Calculated properties

At the PBEsol level, Cd2 Hg3 Se2 Te3 in #44 shows a cell volume per atom of 32.1 Å³ per atom.
At the PBE level, ZrMnAl in Amm2 shows a largest single-site spin moment (m_max) of 2.500 μB.
According to PBE, Sm2Fe15Co2 in Cm has a cell volume per atom of 13.7 Å³ per atom.
At the PBEsol level, wurtzite cadmium sulfide in #186 shows a shear modulus (VRH average) of 17.32 GPa, a Young's modulus E in the Hill approximation of 47.50 GPa, an elastic constant C11 of 85.99 GPa, an elastic constant C12 of 52.67 GPa and an elastic constant C13 of 45.38 GPa. Measurements on CdS (P63mc) find a shear modulus of 15 GPa (hexagonal, polycrystal, 293 K), a Young's modulus of 45 GPa, a C11 of 84.2 GPa (hexagonal (6mm), single crystal), a C12 of 54 GPa and a C13 of 47.3 GPa.
According to PBE, face-centered cubic palladium (-0.5% uniaxial strain parallel to [111]) has a cell volume per atom of 15.3 Å³ per atom. When unstrained Pd (Fm-3m) is measured, the volume is 14.71 Å³/atom (diffraction).
According to PBE, S3 Se1 Zn4 in #156 has a lowest zone-centre optic mode frequency (negative when imaginary) of 45.51 1/cm.
According to HSEsol, a sheet of Si has a computed band gap E_g of 0.00 eV.
According to r2SCAN, Al2 In2 N3 P1 in #25 ((001) biaxial strain, ε = +2.25%) has a longest N bond length in the first coordination shell of 2.201 Å and a lattice strain perpendicular to the (001) planes of -3.129 %.
At the PBE level, magnesium germanium nitride in #156 (-1.6% uniaxial strain parallel to [0001]) (remark: doubtful) shows a shortest Ge–X distance (X in the first shell) of 1.782 Å and a longest Ge bond length in the first coordination shell of 1.782 Å.
According to WC, ZrTi3Si4 in Pmmm (+2% uniaxial strain along [100]) has a near-Fermi-level density of states (DOS, window half-width ≈ 0.2 eV) of 0.566 states/eV per atom.
According to r²SCAN+D3(BJ), W2S3Se in P-3m1 has a cell volume per atom of 18.6 Å³ per atom.
At the PBE level, Al2 O6 Pb1 Ti1 in #123 (under 5 GPa) shows a cell volume per atom of 10.0 Å³ per atom.